{"formula": "Mg2CdZnTeSO2", "sg": "Pm", "xc": "PBEsol", "volume per atom [Å³ per atom]": 18.5}
{"formula": "2H-CdI2", "sg": "P-3m1", "xc": "PBE+D3(BJ)", "volume per atom [Å³ per atom]": 35.4, "experimental value": "CdI2 (P3m1): volume 35.48 Å³/atom (diffraction)"}
{"formula": "Pt5CdAs", "sg": "P4/mmm", "xc": "PBE", "volume per atom [Å³ per atom]": 16.8}
{"formula": "In2O3", "sg": "P21/m", "xc": "PBEsol", "volume per atom [Å³ per atom]": 12.1, "experimental value": "In2O3 (R-3c): volume 12.61 Å³/atom (diffraction)"}
{"formula": "Zr2GeSi3N8", "sg": "C2/m", "xc": "LDA", "volume per atom [Å³ per atom]": 10.3}
{"formula": "ZrCoH3", "sg": "Cmcm", "xc": "CHGNet 0.3.0 (machine-learned potential)", "volume per atom [Å³ per atom]": 8.0}
{"formula": "NiRu3", "sg": "Pm-3m", "xc": "PBEsol", "volume per atom [Å³ per atom]": 12.7}
{"formula": "B2TaNbO8", "sg": "I-4m2", "xc": "PBE", "volume per atom [Å³ per atom]": 9.1}
{"formula": "zinc-blende BP", "sg": "F-43m", "xc": "PBE", "volume per atom [Å³ per atom]": 11.8, "experimental value": "volume 11.68 Å³/atom (diffraction)"}
{"formula": "CdCu2SiSe4", "sg": "Pmn21", "xc": "MACE-MPA-0 (machine-learned potential)", "volume per atom [Å³ per atom]": 23.2}
{"formula": "epsilon-Ag3Sn", "xc": "PET-OMat-S (machine-learned potential)", "volume per atom [Å³ per atom]": 19.5, "experimental value": "volume 18.49 Å³/atom (diffraction)"}
{"formula": "tetragonal SrTiO3", "sg": "I4/mcm", "xc": "MACE-MPA-0 (machine-learned potential)", "volume per atom [Å³ per atom]": 12.2, "experimental value": "volume 11.84 Å³/atom (diffraction)"}